Computed values

1. BaCu2O2 (I41/amd), +3% biaxial strain in the (001) plane: r2SCAN a 5.897 Å, crystal density 5.768 g/cm³, mean nearest-neighbour distance 1.985 Å, maximum first-shell Ba–neighbour separation r_max 2.952 Å, lattice strain perpendicular to the (001) planes -2.427 % [measured: unstrained BaCu2O2 (I41/amd): a = 5.722, c = 10.064 Å (diffraction)]
2. C8H18N2O4 (C2/m): r2SCAN+D3(BJ) a 13.35 Å, lattice parameter c 5.718 Å, crystal density 1.342 g/cm³, mean nearest-neighbour distance 1.118 Å, cell angle beta (conventional cell) 102.3 degrees, shortest bond length from H to its first coordination sphere 1.064 Å [measured: a = 13.17, b = 7.182, c = 5.798 Å (single crystal, 298 K, single-crystal X-ray diffraction, on the paper's own axes)]
3. niobium monotelluride (P63/mmc), -1% biaxial strain in the (11-20) plane: r2SCAN a 4.518 Å, lattice parameter c 5.222 Å, crystal density 7.860 g/cm³, mean nearest-neighbour distance 2.764 Å, shortest bond length from Nb to its first coordination sphere 2.611 Å, maximum first-shell Nb–neighbour separation r_max 2.934 Å
4. cubic BaFeO3: r2SCAN a 3.941 Å, crystal density 6.542 g/cm³, mean nearest-neighbour distance 2.134 Å, shortest bond length from Fe to its first coordination sphere 1.971 Å, maximum first-shell Fe–neighbour separation r_max 1.971 Å [measured: a = 3.97 Å (cubic perovskite, powder); BaFeO3 (perovskite type): density 6.303 g/cm³ (X-ray cell volume)]
5. Cu2InAlO4 (P2/m), at 3 GPa: PBEsol a 5.368 Å, lattice parameter b 3.031 Å, lattice parameter c 5.950 Å, crystal density 5.997 g/cm³, mean nearest-neighbour distance 1.875 Å, shortest bond length from O to its first coordination sphere 1.821 Å
6. CrFeB8 (Pmn21), at 8 GPa: r2SCAN a 2.908 Å, lattice parameter b 10.62 Å, lattice parameter c 4.563 Å, crystal density 4.580 g/cm³, mean nearest-neighbour distance 1.759 Å, mean bond length between the Fe site and its 12 nearest neighbours 2.121 Å
7. Fe3Co3Pd2 (P4mm), at 12 GPa: PBEsol a 2.727 Å, lattice parameter c 12.19 Å, crystal density 10.20 g/cm³, mean nearest-neighbour distance 2.410 Å, shortest bond length from Fe to its first coordination sphere 2.331 Å, maximum first-shell Fe–neighbour separation r_max 2.804 Å
8. Pd4CuIn5 (P3m1), +2% biaxial strain in the (0001) plane: r2SCAN a 3.293 Å, lattice parameter c 20.18 Å, crystal density 9.316 g/cm³, mean nearest-neighbour distance 2.705 Å, shortest bond length from In to its first coordination sphere 2.678 Å, maximum first-shell In–neighbour separation r_max 2.774 Å
9. ScRhCoSi2 (C2), -0.5% uniaxial strain along [100]: r2SCAN a 5.453 Å, lattice parameter b 16.40 Å, lattice parameter c 5.551 Å, crystal density 6.060 g/cm³, mean nearest-neighbour distance 2.391 Å, shortest bond length from Si to its first coordination sphere 2.219 Å
10. S (P21/c), -1.2% biaxial strain in the (100) plane: r2SCAN+D3(BJ) a 9.818 Å, lattice parameter b 7.605 Å, lattice parameter c 9.213 Å, crystal density 2.215 g/cm³, mean nearest-neighbour distance 2.002 Å, shortest bond length from S to its first coordination sphere 1.974 Å [measured: S (P21/c): a = 9.68, b = 7.641, c = 9.409 Å (163 K, X-ray structure analysis, on the paper's own axes); unstrained S (monoclinic, P21/c): density 2 g/cm³ (298 K)]
11. Cr4BC (P4/mbm): r2SCAN a 5.033 Å, lattice parameter c 8.544 Å, crystal density 7.082 g/cm³, mean nearest-neighbour distance 2.103 Å
12. TiRhCoSn (R3m): PBEsol a 4.354 Å, lattice parameter c 10.68 Å, crystal density 9.332 g/cm³, mean nearest-neighbour distance 2.655 Å
13. Sc4RhCu2In (R-3m), at 8 GPa: r2SCAN a 4.589 Å, lattice parameter c 22.51 Å, crystal density 6.368 g/cm³, mean nearest-neighbour distance 2.715 Å, shortest bond length from Rh to its first coordination sphere 2.623 Å, maximum first-shell Rh–neighbour separation r_max 2.766 Å
14. V8MnAu2Al (Pmmm): PBE a 4.825 Å, lattice parameter b 4.827 Å, lattice parameter c 14.61 Å
15. CSe2 (P42/mnm): HSE06+D3 a 5.824 Å, lattice parameter c 6.314 Å, crystal density 2.636 g/cm³, mean nearest-neighbour distance 1.686 Å
16. YIr2Si2 (P4/nmm), -1.2% uniaxial strain along [001]: r2SCAN a 4.129 Å, lattice parameter c 9.708 Å, crystal density 10.62 g/cm³, mean nearest-neighbour distance 2.531 Å, shortest bond length from Si to its first coordination sphere 2.345 Å, maximum first-shell Si–neighbour separation r_max 2.422 Å [measured: unstrained YIr2Si2 (P4/nmm): a = 4.094, c = 9.686 Å (powder XRD)]
17. PdNi5 (C2/m), no spin: PBEsol a 10.67 Å, lattice parameter b 2.546 Å, lattice parameter c 5.048 Å, crystal density 9.967 g/cm³, mean nearest-neighbour distance 2.444 Å
18. NiCu6 (C2/m): r2SCAN a 8.341 Å, lattice parameter b 2.517 Å, lattice parameter c 7.542 Å, crystal density 9.273 g/cm³, mean nearest-neighbour distance 2.497 Å, cell angle beta (conventional cell) 95.69 degrees
19. perovskite magnesium metagermanate: r2SCAN a 5.131 Å, lattice parameter b 7.232 Å, lattice parameter c 4.942 Å, crystal density 5.249 g/cm³, mean nearest-neighbour distance 1.920 Å [measured: MgGeO3 (ilmenite, R-3): density 4.97 g/cm³]
20. InBiS2 (C2/m), at 3 GPa: PBEsol a 16.80 Å, lattice parameter b 3.660 Å, lattice parameter c 6.295 Å, crystal density 6.698 g/cm³, mean nearest-neighbour distance 2.596 Å, shortest bond length from S to its first coordination sphere 2.556 Å
21. A15 V3Pt (Pm-3n), at 1.5 GPa: r2SCAN a 4.778 Å, crystal density 10.59 g/cm³, mean nearest-neighbour distance 2.459 Å, shortest bond length from Pt to its first coordination sphere 2.671 Å, maximum first-shell Pt–neighbour separation r_max 2.671 Å, change in cell volume -0.630 % [measured: V3Pt (A15, Pm-3n) at ambient pressure: a = 4.817 Å]
22. LaFeAl4 (Pmma): r2SCAN a 7.678 Å, lattice parameter b 4.064 Å, lattice parameter c 7.008 Å, crystal density 4.597 g/cm³, mean nearest-neighbour distance 2.551 Å
23. ZrFeH (Pmma): PBEsol a 4.531 Å, lattice parameter b 3.199 Å, lattice parameter c 4.615 Å, crystal density 7.352 g/cm³, mean nearest-neighbour distance 1.915 Å
24. SrZnBiF (P4/nmm): r2SCAN a 4.369 Å, lattice parameter c 9.545 Å, crystal density 6.946 g/cm³, mean nearest-neighbour distance 2.666 Å, shortest bond length from Sr to its first coordination sphere 2.530 Å, maximum first-shell Sr–neighbour separation r_max 2.530 Å
25. Cu9ZnGa2 (P4/mmm): PBEsol a 3.638 Å, lattice parameter c 10.91 Å, crystal density 8.927 g/cm³, mean nearest-neighbour distance 2.567 Å
26. MgCdCo2Ni2In2 (P-4m2): PBEsol a 4.311 Å, lattice parameter c 6.145 Å, crystal density 8.747 g/cm³, mean nearest-neighbour distance 2.640 Å, shortest bond length from Ni to its first coordination sphere 2.633 Å, maximum first-shell Ni–neighbour separation r_max 2.661 Å
27. Hf2VIn (P4/mmm): r2SCAN a 3.387 Å, lattice parameter c 6.843 Å, crystal density 11.05 g/cm³, mean nearest-neighbour distance 2.891 Å, shortest bond length from Hf to its first coordination sphere 2.835 Å, maximum first-shell Hf–neighbour separation r_max 3.387 Å
28. gold: PBEsol a 4.082 Å, crystal density 19.24 g/cm³, mean nearest-neighbour distance 2.886 Å [measured: a = 4.079 Å (cubic, 300 K), density 19.3 g/cm³ (native gold)]
29. ordered Sr0.2Ca0.8Ag (P4/mmm), +1% biaxial strain in the (001) plane: r2SCAN a 3.789 Å, lattice parameter c 18.33 Å, crystal density 4.967 g/cm³, mean nearest-neighbour distance 3.217 Å, shortest bond length from Sr to its first coordination sphere 3.404 Å, maximum first-shell Sr–neighbour separation r_max 3.792 Å
30. CsPbF3 (R3c): r2SCAN a 6.894 Å, lattice parameter c 16.06 Å, crystal density 5.985 g/cm³, mean nearest-neighbour distance 2.491 Å [measured: a = 6.85, c = 16.12 Å (neutron powder diffraction); CsPbF3 (Pm-3m): density 6 g/cm³]
31. Nb3VC3 (R3m): r2SCAN a 3.102 Å, lattice parameter c 29.89 Å, crystal density 7.312 g/cm³, mean nearest-neighbour distance 2.154 Å
32. BaYLiSe3 (P21/m): HSE06 a 8.825 Å, lattice parameter b 4.224 Å, lattice parameter c 9.221 Å, crystal density 4.703 g/cm³, mean nearest-neighbour distance 2.760 Å, cell angle beta (conventional cell) 105.1 degrees